Calculated properties

| compound | symmetry | case | method | remark | result | experiment |
|---|---|---|---|---|---|---|
| half-Heusler ThRhSb | - | (110) surface plane, 4.7 Å thick film | PBEsol | - | CBM depth below vacuum 3.07 eV | - |
| V6RuPd | Pm-3 | neutral Pd-on-Ru antisite, 32-atom cell | r2SCAN | - | density of states N(E) averaged over approximately EF ± 0.4 eV 0.972 states/eV per atom | - |
| CuCrS2 | No. 160 | - | SevenNet-l3i5 (machine-learned potential) | - | atomic volume 16.4 Å³ per atom | volume 16.35 Å³/atom (300 K, diffraction) |
| NiSnSb | No. 166 | - | OFR2 | - | density of states N(E) averaged over approximately EF ± 0.4 eV 0.505 states/eV per atom | - |
| Y2Ag2Mg3 | No. 12 | - | r2SCAN | - | atomic volume 23.3 Å³ per atom | - |
| C14 TiZn2 | - | (10-10) surface plane, 4.3 Å thick film | HSE06 | - | density of states N(E) averaged over approximately EF ± 0.2 eV 0.349 states/eV per atom; spin polarization near the Fermi level -29.12 %; maximum local spin moment 1.344 μB | - |
| SrCaZr2N4 | No. 74 | - | r2SCAN | doubtful: the cell and its end members may not have kept one structure | mixing energy relative to CaZrN2 and SrZrN2 in the Imma structure 65.73 meV atom⁻¹ | - |
| In8P5As3 | No. 156 | neutral In-site vacancy (site 3 of 8), 48 atoms per supercell, pure elements as reference | PBEsol | - | energy of formation 3.25 eV | - |